{"compound": "CaH2", "space_group": "Fm-3m", "system": "(110) surface, 17.1 Å film", "method": "LDA", "CBM depth below vacuum [eV]": 2.76}
{"compound": "silicon(IV) oxide (SiO2)", "space_group": "I41/amd", "system": "(100) surface, slab thickness = 7.0 Å", "method": "HSE06@PBE", "CBM depth below vacuum [eV]": 2.09, "experiment": "SiO2 (amorphous): electron affinity = 0.9 eV (298 K)"}
{"compound": "WSSe", "space_group": "R3m", "system": "sheet, 2-layer stack", "method": "HSE06@PBE", "remark": "doubtful", "CBM depth below vacuum [eV]": 2.97}
{"compound": "(100)-oriented Sr2ZrTiO6 surface", "space_group": "I4/m", "system": "slab thickness = 11.4 Å", "method": "HSE06", "CBM depth below vacuum [eV]": 2.52}
{"compound": "LiSbO3", "space_group": "R-3", "system": "(11-20) surface, 7.8 Å film", "method": "r2SCAN", "CBM depth below vacuum [eV]": 4.89}
{"compound": "beta-indium(II) selenide", "system": "sheet, 2-layer stack", "method": "PBEsol+D3", "CBM depth below vacuum [eV]": 4.48, "experiment": "InSe (layered, R3m): electron affinity = 4.45 eV (few layers)"}
{"compound": "(11-20)-oriented MgCdTe2 surface", "space_group": "R3m", "system": "slab thickness = 4.6 Å", "method": "PBEsol", "CBM depth below vacuum [eV]": 3.12}
{"compound": "SrF2", "system": "(110) film, about 8 Å thick", "method": "HSE06@PBE", "CBM depth below vacuum [eV]": 0.82}
{"compound": "SnSSe", "space_group": "P-3m1", "system": "sheet, 3 layers", "method": "PBE+D3(BJ)+SOC", "remark": "doubtful", "CBM depth below vacuum [eV]": 5.41}
{"compound": "cadmium monosulfide (CdS)", "system": "(11-20) film, thickness of about 8 Å, with substitution of the outermost S by Se", "method": "BLYP", "CBM depth below vacuum [eV]": 3.88}
{"compound": "(11-20)-oriented Y2ScAlO6 surface", "space_group": "R-3", "system": "slab thickness = 8.2 Å", "method": "LDA", "CBM depth below vacuum [eV]": 2.84}
{"compound": "Ga2SSe", "system": "sheet", "method": "HSE06", "remark": "doubtful", "CBM depth below vacuum [eV]": 3.50}
{"compound": "caesium iodide (CsI)", "system": "(110) film, thickness of about 11 Å, with substitution of the outermost Cs by K", "method": "LDA", "CBM depth below vacuum [eV]": 2.53}
{"compound": "CaH4CdO4", "space_group": "P2/m", "system": "sheet, thickness 1 layer", "method": "PBE+D3(BJ)", "CBM depth below vacuum [eV]": 1.72}
{"compound": "ScInO3", "space_group": "R3c", "system": "(11-20) surface, 10.8 Å film", "method": "PBEsol", "CBM depth below vacuum [eV]": 4.53}
{"compound": "tetragonal SrHfO3", "space_group": "I4/mcm", "system": "(100) surface, 11.4 Å film", "method": "PBEsol", "CBM depth below vacuum [eV]": 2.18}
{"compound": "(11-20)-oriented Al2GaAs3 surface", "space_group": "P3m1", "system": "slab thickness = 6.0 Å", "method": "PBEsol", "CBM depth below vacuum [eV]": 5.06}
{"compound": "(110)-oriented B2 caesium hydride surface", "system": "slab thickness = 16.3 Å", "method": "PBEsol", "CBM depth below vacuum [eV]": 0.70}
{"compound": "dibismuth tritelluride (Bi2Te3)", "space_group": "R-3m", "system": "sheet, thickness 1 layer", "method": "vdW-DF-cx", "CBM depth below vacuum [eV]": 4.26, "experiment": "Bi2Te3 (R-3m): electron affinity = 5.2 eV"}
{"compound": "gallium monosulfide (GaS)", "space_group": "R-3m", "system": "sheet, 3-layer stack", "method": "HSE06@PBE", "CBM depth below vacuum [eV]": 3.64}
{"compound": "InAlAsP", "space_group": "P3m1", "system": "(11-20) surface, 6.2 Å film", "method": "r2SCAN", "CBM depth below vacuum [eV]": 4.28}
{"compound": "(110)-oriented zinc-blende gallium(III) antimonide surface", "space_group": "F-43m", "system": "slab thickness = 4.3 Å", "method": "HSE06", "CBM depth below vacuum [eV]": 3.58, "experiment": "electron affinity = 4.06 eV (single crystal, (110) face, photoelectric threshold minus gap)"}
{"compound": "Ga2AlP3", "system": "(010) film, ~12 Å slab cut parallel to {110} of the cubic parent structure, with Sb occupying the outermost P sites", "method": "PBE", "CBM depth below vacuum [eV]": 4.06}
{"compound": "(100)-oriented perovskite sodium metaantimonate surface", "system": "slab thickness = 8.2 Å", "method": "HSE06@PBE", "CBM depth below vacuum [eV]": 4.95}